formula  symmetry  system  functional  remark  result  experiment
Sr7AuTa32O88 (strontium gold tantalum oxide)  C2, monoclinic  -  HSE06 hybrid DFT  -  theoretical Eg 2.11 eV  -
Y5Rh4Ge10  P4/mbm  -  r2SCAN meta-GGA  -  modulus of rigidity 56 GPa; E 144 GPa  -
TiTcSb (titanium technetium antimonide)  F-43m, cubic  -  r2SCAN meta-GGA  -  density 7.49 g/cc; formation energy with respect to competing phases 299 meV atom⁻¹; cohesive energy 4.66 eV atom⁻¹; DOS at the Fermi level 1.07 per eV per atom  -
ZnSc4N3 (zinc scandium nitride)  P63/mmc, hexagonal  -  r2SCAN meta-GGA  -  cell volume per atom 13.6 Å³ per atom  -
CuTe (copper telluride)  P-3m1, trigonal  -  r2SCAN meta-GGA  -  E_form -0.08 eV atom⁻¹  CuTe (Pmmn): formation enthalpy = -23.5 kJ/mol (give or take 0.016, at 298 K, from the electromotive force of cells)
NbVAl2Si2  C2  -  r2SCAN meta-GGA  -  K0 144 GPa  -
chalcopyrite MgSiAs2  I-42d  -  HSE06 hybrid DFT  -  theoretical Eg 1.82 eV  band gap = 1.83 eV
RaHfN2 (radium hafnium nitride)  I-42d, tetragonal  -  r2SCAN meta-GGA  -  E_form -1.41 eV atom⁻¹  -
Co4Ge3Sb6Se3  R-3, rhombohedral  (02-21) slab  RPBE  -  DFT-RPBE adsorption energy E_ads of H 0.04 eV  -
CsNi3Ge3 (cesium nickel germanide)  P-3m1, trigonal  -  r2SCAN+rVV10  the magnetic order is undecided  site magnetic moment (max.) 0.16 Bohr magnetons; saturation magnetization 0.01 T; magnitude of the spin polarization at the Fermi level 7 %; energy of the lowest non-ferromagnetic order relative to the ferromagnetic state -3 meV per magnetic atom  -
C40 Si2Ti  P6222, hexagonal  helium interstitial  r2SCAN meta-GGA  -  interstitial helium binding energy -3.44 eV; effective volume of one added helium atom 8.2 Å^3; change in total magnetic moment of the cell on adding one He atom 0.00 Bohr magnetons  -
intermetallic LaHg2Ga3  Cmcm, orthorhombic  -  r2SCAN meta-GGA  -  cell volume per atom 21.8 Å³ per atom  -
Ru3Ir  R-3m  -  r2SCAN meta-GGA  -  K0 351 GPa  -
intermetallic FeBi2  I4/mcm, tetragonal  (110) slab  r2SCAN meta-GGA  -  E_ads(O) from r2SCAN 1.13 eV  -
Cs3Sc7Zr3S15 (cesium scandium zirconium sulfide)  Cm, monoclinic  -  r2SCAN meta-GGA  -  E_form -2.03 eV atom⁻¹  -
Cs2RuIr7Te16  Pm  -  r2SCAN+rVV10  -  cell volume per atom 26.5 Å³ per atom  -